Computed values

Compound & Symmetry & Case & measured & Method & Remark & Result \\
\hline
YAlIn2N4 & No. 111 & - & - & r2SCAN meta-GGA & - & electron effective mass m* 0.20 m_e \\
Li2Ta2SeS3 & P3m1 & -1.5% uniaxial strain along [1-100] & - & mBJ & - & calculated bandgap 0.98 eV \\
Sr2AuAs & No. 160 & - & - & mTASK & - & orientationally averaged effective hole mass (harmonic average) 1.385 m_e \\
CsNaSn2O3 & C2 & - & - & MACE-MPA-0 (machine-learned potential) & without LO-TO splitting & maximum zone-center phonon frequency (no LO-TO splitting) 566 1/cm \\
marcasite cobalt disulphide & - & - & CoS2 (Pa-3): volume = 14.16 Å³/atom (295 K, diffraction) & DFT-LDA & doubtful & average volume per atom 13.2 Å³/atom \\
Tl2CdF4 & No. 139 & - & - & DFT-LDA & - & electron effective mass m* 0.54 m_e \\
Mg2Zn3Se4Te & R3m & -3.6% uniaxial strain along [1-100] & - & SevenNet-l3i5 (machine-learned potential) & without LO-TO splitting & maximum zone-center phonon frequency (no LO-TO splitting) 301 1/cm \\
VRh & No. 65 & - & - & DFT-LDA & without LO-TO splitting & maximum zone-center phonon frequency (no LO-TO splitting) 315 1/cm \\